First-principles data

We ran HSE06 on MgSe2Zn (R3m, no. 160) (pressurized to 1.5 GPa) and found that its computed E_gap is 2.86 eV.
We ran mTASK on Cd5STe4 (R3m) and found that its computed E_gap is 1.69 eV.
We ran HSE06 on Bi3ClO4 (P4/mmm, no. 123) and found that its computed E_gap is 1.96 eV. Experimentally, Bi3ClO4 (C2/c) has a band gap of 3.16 eV (powder, optical absorption edge).
When AuK4P2Rb (R-3m, no. 166) is calculated with r2SCAN, the computed E_gap is 1.53 eV.
We ran r2SCAN on half-Heusler ScPtSb (F-43m) (-3% biaxial strain in the (110) plane) and found that its computed E_gap is 0.55 eV.
We ran r2SCAN on AlIrTiZn (F-43m, no. 216) and found that its computed E_gap is 0.42 eV.
When AuTi2 (I4/mcm, no. 140) is calculated with mTASK, the computed E_gap is 0.00 eV.
We ran HSE06 on lanthanum niobate (P2/c, no. 13) and found that its computed E_gap is 4.94 eV. When LaNbO4 (C2/c) is measured, the optical gap is 4.35 eV (from a fit that allows for excitons, at an unstated temperature, by diffuse reflectance, on a powder).
We ran HSE06 on Cu4Sc3Si2 (P-62m, no. 189) and found that its computed E_gap is 0.00 eV.
We ran HSE06 on barium orthogermanate (I4/mmm, no. 139) (same cell size and shape as Ba2SnO4) and found that its computed E_gap is 3.60 eV.
When BiTi2 (I4/mmm, no. 139) (+3% (100) biaxial strain) is calculated with HSE06, the computed E_gap is 0.00 eV.
We ran vdW-DF2 on Ga2SiS (I-42d) and found that its computed E_gap is 0.42 eV.
When In4P3Sb (Pm-3m, no. 221) is calculated with r2SCAN, the computed E_gap is 0.00 eV.
When Cs2I6Po (I4/m, no. 87) (under biaxial strain of +4.5% in the (001) plane, other dimensions fixed) is calculated with HSEsol, the computed E_gap is 2.42 eV.
We ran PBEsol on LiNbO3-type zinc metastannate (under biaxial strain of +3% in the (11-20) plane, other dimensions fixed) and found that its computed E_gap is 0.82 eV. Experimentally, unstrained ZnSnO3 (R3c) has a band gap of 3.4 eV.
When PtSe6SnTi (P312, no. 149) (pressurized to 3 GPa) is calculated with r2SCAN0, the computed E_gap is 1.27 eV.
We ran LDA on Ag3Zn (P63/mmc, no. 194) and found that its computed E_gap is 0.00 eV.
We ran LDA on Mg2PSb3 (Cmc21, no. 36) (remark: doubtful: the gap is so narrow that the bands may be crossed or inverted) and found that its computed E_gap is 0.12 eV.
We ran HSE06+D3(BJ) on Bi2Te2S (C2/m) and found that its computed E_gap is 0.46 eV. Experiment gives Bi2Te2S (R-3m) a band gap of 0.22 eV (polycrystal, from the Seebeck coefficient against temperature).
When BaCu2SrZn2 (P-3m1, no. 164) is calculated with HSE06, the computed E_gap is 0.00 eV.
We ran rVV10 on SSe2Sn2Te (Cm, no. 8) and found that its computed E_gap is 0.51 eV.
We ran PBEsol on AlF9Sc2 (P-3m1, no. 164) (-1.6% (0001) biaxial strain) and found that its computed E_gap is 6.49 eV.
We ran TPSS on CuFeN (P4/nmm, no. 129) and found that its computed E_gap is 0.00 eV.
We ran HSE06 on orthorhombic zinc monoarsenide and found that its computed E_gap is 0.92 eV. Measurements on ZnAs (Pbca) find a band gap of 0.9 eV (diffuse reflectance).
When ZnSe (I4/m) is calculated with PBEsol, the computed E_gap is 1.28 eV. In experiments on ZnSe (F-43m), the band gap is 2.67 eV (300 K, direct).
We ran HSE06 on antimony pentasulfide (Fdd2, no. 43) and found that its computed E_gap is 2.80 eV.
We ran HSE06 on Al2B3N5 (Imm2, no. 44) (pressurized to 3 GPa) and found that its computed E_gap is 4.47 eV.
We ran PBEsol on LaPSSr (R3m, no. 160) and found that its computed E_gap is 0.74 eV.
When AsNb2P (Imm2, no. 44) is calculated with HSE06, the computed E_gap is 0.00 eV.
We ran WC on Ba2Mg2S3Se (Pmm2, no. 25) and found that its computed E_gap is 2.09 eV.
We ran GW (G₀W₀@PBE) on Cl6GeRbSc (P312, no. 149) (-1.5% (10-10) biaxial strain) and found that its computed E_gap is 5.77 eV.
We ran DD-RSH-CAM+SOC on BaMg2O8Sb2 (R-3, no. 148) and found that its computed E_gap is 5.89 eV.